Calculations on Ta3Pt5 [Cmmm] with PBEsol (remark: doubtful) yield an index of refraction at 589 nm of 3.752, a k at 589 nm of 3.725, an index of refraction at 193 nm of 1.671 and a k at 193 nm of 2.364.

Calculations on Ta3Mo2Rh [P4/mmm] with LDA (remark: doubtful: it includes the strain energy of another functional's geometry) yield an E_form of -0.27 eV atom⁻¹.

With PBEsol, we obtain for SnCo2Mg2 [P4/mbm] (remark: without LO-TO splitting) a highest phonon wavenumber at q = 0 (without LO–TO splitting) of 279 cm^-1.

With PBEsol, we obtain for AlY4Sb5 [I4/m] an E_form of -0.84 eV atom⁻¹.

Calculations on AuLi4 [I4/m] with r2SCAN+SOC yield an E_form of -0.32 eV atom⁻¹.

Calculations on epsilon-indium sulfide with r2SCAN yield a mean atomic volume of 22.3 A^3/atom. As measured, In2S3 (R-3c) has a volume of 21.83 Å³/atom (diffraction).

With r2SCAN+D3(BJ), we obtain for MoW2Se6 [P-6m2] (under an applied pressure of 0.5 GPa) a lattice parameter a of 3.294 Å, a unit-cell parameter c of 19.98 Å, a density ρ of 8.291 g/cm³, a mean NN distance of 2.527 Å, a d_min(Mo–first shell) of 2.524 Å and a longest Mo bond length in the first coordination shell of 2.524 Å.

Calculations on PbSbSe2I [C2/m] with HSE12 yield a calculated energy band gap of 1.53 eV.

Calculations on In2TeO6 (indium tellurate) [Cmce] with MACE-MPA-0+D3(BJ) (machine-learned potential) yield an E_form of -1.43 eV atom⁻¹.

With mBEEF, we obtain for NbWMo2 [Fm-3m] (on the lattice of NbWCr2) a N(E) within ~0.2 eV of EF of 0.491 states/eV per atom.

With MACE-MPA-0 (machine-learned potential), we obtain for AgSc2CSn [P4/mmm] a single-crystal elastic constant C44 of 60.94 GPa, a Poisson's ratio (Hill) of 0.230, a polycrystalline longitudinal sound velocity of 5.547 km s⁻¹, an isotropic aggregate VS of 3.284 km s⁻¹ and a Debye characteristic temperature from elastic data of 413.4 K.

With PET-MAD-S 1.6 (machine-learned potential), we obtain for InGa5N6 [P2/m] a mean atomic volume of 9.9 A^3/atom.

With HSE06, we obtain for ZnHg2PbSe4 [R3m] (fixed PbHg2ZnS4 cell) a mean NN distance of 2.539 Å and an average Se-site bond length (first coordination sphere) of 2.574 Å.

Calculations on Ni8Fe2Mn [C2/m] (uniaxial [100] strain of +3.6%) with PBEsol yield a N(E) within ~0.4 eV of EF of 1.133 states/eV per atom, a spin polarization around the Fermi energy of -34.41 %, a largest atomic spin magnetic moment of 3.148 Bohr magnetons, a strain energy of 9.628 meV/atom and a σ (uniaxial, tension positive) of 7.401 GPa.

Calculations on HgAg2SiSe2Te2 [Pm] with HSE06 yield a calculated energy band gap of 0.59 eV.

With PET-OMat-S (machine-learned potential), we obtain for Cr3Co4Sn2 [P-3m1] (remark: not the ground state; without LO-TO splitting) a highest phonon wavenumber at q = 0 (without LO–TO splitting) of 261 cm^-1.